Within r²SCAN, EuH₈Tc (C2/m, #12) is found to have a site magnetic moment (max.) of 6.68 μ_B, a magnetization of 0.97 T and a FM stabilisation energy against the most favourable competing order of 1 meV per magnetic atom.
Experiment gives MnO2 (rutile, P42/mnm) an ordered moment of 2.34 μB (for Mn, neutron scattering). Within r2SCAN+rVV10, CdI2-type manganese(IV) oxide is found to have a site magnetic moment (max.) of 2.57 μ_B, a magnetization of 1.12 T and a FM stabilisation energy against the most favourable competing order of 1 meV per magnetic atom.
Within r²SCAN, CrMoO₆V (P4₂nm, #102) (remark: the magnetic order is undecided) is found to have a site magnetic moment (max.) of 2.35 μ_B, a magnetization of 0.63 T, an abs(P(EF)) of 100 % and a FM stabilisation energy against the most favourable competing order of 1 meV per magnetic atom.
Within r²SCAN, F₅LiPd₂ (I4₁/amd, #141) is found to have a site magnetic moment (max.) of 1.39 μ_B, a magnetization of 0.00 T and a FM stabilisation energy against the most favourable competing order of -26 meV per magnetic atom.
When FeAs (orthorhombic MnP-type, Pnma) is measured, the ordered moment is 0.5 μB (powder, for Fe, 12 K, neutron diffraction). Within r²SCAN, FeAs (P4/nmm) is found to have a site magnetic moment (max.) of 2.84 μ_B, a magnetization of 0.00 T, an abs(P(EF)) of 0.0 % and a FM stabilisation energy against the most favourable competing order of -86.3 meV per magnetic atom.
β-pyrochlore CsO₆W₂ was studied in r2SCAN+rVV10, where its site magnetic moment (max.) equals 0.23 μ_B, its magnetization equals 0.09 T and its abs(P(EF)) equals 100 %.
Within r2SCAN+rVV10, RbCoMn3O8 (R3m) is found to have a site magnetic moment (max.) of 2.51 μ_B, a magnetization of 0.00 T and a FM stabilisation energy against the most favourable competing order of -8 meV per magnetic atom.
FeGe₆Y₂ (Amm2, #38) was studied in r²SCAN (remark: the magnetic order is undecided), where its site magnetic moment (max.) equals 1.93 μ_B, its magnetization equals 0.00 T, its abs(P(EF)) equals 0.0 % and its FM stabilisation energy against the most favourable competing order equals -4 meV per magnetic atom.
Ti3Mn2 (I4/mmm) was studied in r²SCAN, where its site magnetic moment (max.) equals 1.33 μ_B, its magnetization equals 0.05 T and its abs(P(EF)) equals 81 %.
Within GGA-PBE, MnRu (P6₃/mmc, #194) is found to have a site magnetic moment (max.) of 2.36 μ_B, a magnetization of 0.00 T, an abs(P(EF)) of 0.0 % and a FM stabilisation energy against the most favourable competing order of -146 meV per magnetic atom.
Within r²SCAN, GdMg₄Pt₃ (Immm, #71) (remark: the magnetic order is undecided) is found to have a site magnetic moment (max.) of 7.06 μ_B, a magnetization of 0.00 T and an abs(P(EF)) of 0.0 %.
Ir₂LaRuSi₂ (Imma, #74) was studied in r²SCAN, where its site magnetic moment (max.) equals 0.19 μ_B, its magnetization equals 0.02 T, its abs(P(EF)) equals 9 % and its FM stabilisation energy against the most favourable competing order equals 0.0 meV per magnetic atom.
Within r²SCAN, BaKO₄Ru (C2/m, #12) is found to have a site magnetic moment (max.) of 1.40 μ_B and a FM stabilisation energy against the most favourable competing order of -99 meV per magnetic atom.
Within r2SCAN+U, Fe₃Li₄O₈Ti (C2/m, #12) is found to have a site magnetic moment (max.) of 3.96 μ_B, a magnetization of 0.00 T and a FM stabilisation energy against the most favourable competing order of -5 meV per magnetic atom.
Na2Co(SeO4)2·2H2O (P-1) was studied in r2SCAN+U, where its site magnetic moment (max.) equals 2.62 μ_B, its magnetization equals 0.00 T and its FM stabilisation energy against the most favourable competing order equals -2 meV per magnetic atom.
Li₂S₂Ti (P-3m1, #164) was studied in r²SCAN (remark: the magnetic order is undecided), where its site magnetic moment (max.) equals 1.38 μ_B and its magnetization equals 0.00 T.